Simulation summary

When ZnHgSi₂As₄ [I4̄2m, no. 121] is calculated with r2SCAN+rVV10, the atomic volume is 22.5 A^3/atom.

In experiments on In2O3 (R-3c), the volume is 12.61 Å³/atom (diffraction). We ran r2SCAN+rVV10 on diindium trioxide (In₂O₃) [Pna2₁, no. 33] and found that its atomic volume is 13.4 A^3/atom.

When InMg₂LiTe₄ [I4̄2m, no. 121] is calculated with r2SCAN+rVV10, the atomic volume is 33.3 A^3/atom.

When CrCo₂N₃ [Imm2, no. 44] is calculated with DFT (r2SCAN), the atomic volume is 10.0 A^3/atom.

When ZrCuCsSe3 (Cmcm) is measured, the volume is 26.32 Å³/atom (153 K, diffraction). We ran DFT (r2SCAN) on ZrCuCsSe₃ [Cmcm, no. 63] and found that its atomic volume is 27.1 A^3/atom.

We ran r2SCAN+rVV10 on Rb4TiSiAs4 [I222] and found that its atomic volume is 32.0 A^3/atom.

We ran DFT (r2SCAN) on Co5Ir [R3m] and found that its atomic volume is 11.7 A^3/atom.

When TcB₃O₈ [P2₁, no. 4] is calculated with r2SCAN+rVV10, the atomic volume is 12.5 A^3/atom.

When Bi₂Mn₃S₂ [I2₁3, no. 199] is calculated with DFT (r2SCAN), the atomic volume is 22.3 A^3/atom.

In the lab, SmBO3 (P1) shows a volume of 11.80 Å³/atom (diffraction). When π-SmBO3 [C2/c] is calculated with DFT (r2SCAN), the atomic volume is 11.6 A^3/atom.

Experimentally, Sn2Rb2O3 (R-3m) has a volume of 23.07 Å³/atom (diffraction). We ran r2SCAN+rVV10 on Sn₂Rb₂O₃ [I2₁3, no. 199] and found that its atomic volume is 22.5 A^3/atom.

When Fe₉Si₁₃O₃₈H₉N [P1, no. 1] is calculated with r2SCAN+U+rVV10, the atomic volume is 12.3 A^3/atom.

In the lab, FeNi (P4/mmm) shows a volume of 11.49 Å³/atom (diffraction). We ran DFT (r2SCAN) on L10 FeNi [P4/mmm] and found that its atomic volume is 11.2 A^3/atom.

We ran DFT (LDA) on GaRu₃ [C2/m, no. 12] and found that its atomic volume is 13.2 A^3/atom.

We ran r2SCAN+rVV10 on Hg4CdS5 [P3m1] and found that its atomic volume is 25.5 A^3/atom.

We ran DFT (r2SCAN) on ThSiC₂ [P2₁/c, no. 14] and found that its atomic volume is 16.8 A^3/atom.

We ran r2SCAN+D4 on TiTe5 [Cmcm] and found that its atomic volume is 32.3 A^3/atom.

When GeSO₇Se [P3̄, no. 147] is calculated with r2SCAN+rVV10, the atomic volume is 12.3 A^3/atom.

We ran DFT (r2SCAN) on Ir₄TmB₄ [P4₂/n, no. 86] and found that its atomic volume is 12.6 A^3/atom.

When Al₁₆CuLi₁₅O₃₂ [P3m1, no. 156] is calculated with hybrid DFT (HSE06), the atomic volume is 8.2 A^3/atom.

We ran DFT (r2SCAN) on Zn₂AuCuRh₂Ge [I4mm, no. 107] and found that its atomic volume is 13.8 A^3/atom.

We ran r2SCAN+rVV10 on Pr3RhTe4 [R3m] and found that its atomic volume is 33.7 A^3/atom.

When Li4Mo4N7 [R3m] is calculated with DFT (r2SCAN), the atomic volume is 10.3 A^3/atom.

When RuRh₂S₄ [C2/m, no. 12] is calculated with r2SCAN+rVV10, the atomic volume is 15.8 A^3/atom.

When Ca₄Ni₄CrO₂₈P₇ [P1, no. 1] is calculated with r2SCAN+U, the atomic volume is 11.5 A^3/atom.

We ran DFT (r2SCAN) on Nb₇PaBa₈K₈S₃₂ [Pm, no. 6] and found that its atomic volume is 30.0 A^3/atom.

We ran DFT (r2SCAN) on La4Ni3Au [Pmm2] and found that its atomic volume is 24.0 A^3/atom.

When Ta₃O₂ [P4/mmm, no. 123] is calculated with DFT (r2SCAN), the atomic volume is 14.4 A^3/atom.

When Ca3MnFe12Ti16O48 [Fmm2] is calculated with r2SCAN+U, the atomic volume is 10.5 A^3/atom.

We ran r2SCAN+rVV10 on Cd₁₁Hg₅P₃₂ [P1, no. 1] and found that its atomic volume is 22.9 A^3/atom.

When SrLi₂C₃ [I4/mmm, no. 139] is calculated with DFT (r2SCAN), the atomic volume is 12.4 A^3/atom.

When Ga₂MgGeO₆ [R3, no. 146] is calculated with DFT (r2SCAN), the atomic volume is 9.6 A^3/atom.